Simulation summary

Compound  Symmetry  Case  expt.  Theory  Remark  Calculated band gap Eg [eV]
tetragonal MoAg4Te4  I-42m, No. 121  -  -  DFT-r2SCAN  -  0.00
hexagonal PdMnP  P-62m, No. 189  -  -  HSE12s  not the ground state  0.00
Pb3Hg3S2Se4  Cm  -  -  r2SCANh  -  1.04
tetragonal ordered Ni3Si0.5Ge0.5  P4/mmm, No. 123  uniaxially strained by -1% along [100]  -  LAK  -  0.00
beta-GaAgO2  -  -1% (100) biaxial strain  unstrained GaAgO2 (Pna21): band gap = 2.19 eV (powder)  TM  -  0.36
trigonal ordered Ba1.5Sr0.5GeO3  P-3m1, No. 164  +2% biaxial (10-10) strain at constant perpendicular cell length  -  DFT-r2SCAN  -  2.58
orthorhombic ordered Ge1.5Si1.5C  Pmm2, No. 25  -  -  DFT-r2SCAN  doubtful: the gap is so narrow that the bands may be crossed or inverted  0.08
monoclinic NbCrSr2O6  C2/m, No. 12  ↑↓↑↓ spin stacking of (010) planes  NbCrSr2O6 (Fm-3m): band gap = 2.36 eV (diffuse reflectance)  DFT-HSE06  -  3.17
hexagonal Sn2In3AlMn6Zr  P-6m2, No. 187  non-spin-polarized  -  optB88-vdW  -  0.00
triclinic Rb2GeBr3Cl2I  P1, No. 1  -  -  DFT-r2SCAN  -  0.61
Ba2Zn2PBiO  Cm  -  -  DFT (LDA)  doubtful: the gap is so narrow that the bands may be crossed or inverted  0.08
Sr2PtNiO6  R-3  -1.5% biaxial strain in the (11-20) plane  -  DFT-r2SCAN  doubtful: the gap is so narrow that the bands may be crossed or inverted  0.03